- Gd₂FeSc₂Cl₄ [Cc]: r2SCAN meta-GGA (remark: the magnetic order is undecided) maximum local magnetic moment 7.22 Bohr magnetons, saturation magnetisation μ_0M_s 0.00 T
- CsK2TaS4 [Cmc21]: HSE06 hybrid DFT calculated smallest direct gap 3.63 eV
- MgAuIn [P6̄2m]: r2SCAN meta-GGA magnetization M 0.00 Bohr magnetons per atom
- Rb₂Mn₃Te₄ [C222]: HSE06 hybrid DFT calculated smallest direct gap 2.69 eV
- AuPS₄ [P1̄]: r2SCAN+rVV10 V/N 25.5 Å3/atom; vs measured: volume = 26.50 Å³/atom (diffraction)
- Cs₂CuNbSe₄ [Fddd]: r2SCAN+rVV10 calculated VBM–CBM gap 1.56 eV
- Cs2Au2Se3 [C2/c]: r2SCAN+rVV10 magnetization M 0.00 Bohr magnetons per atom
- Ac₂MnTcO₆ [Fm3̄m]: r2SCAN+U formation energy from the elements -2.87 eV atom⁻¹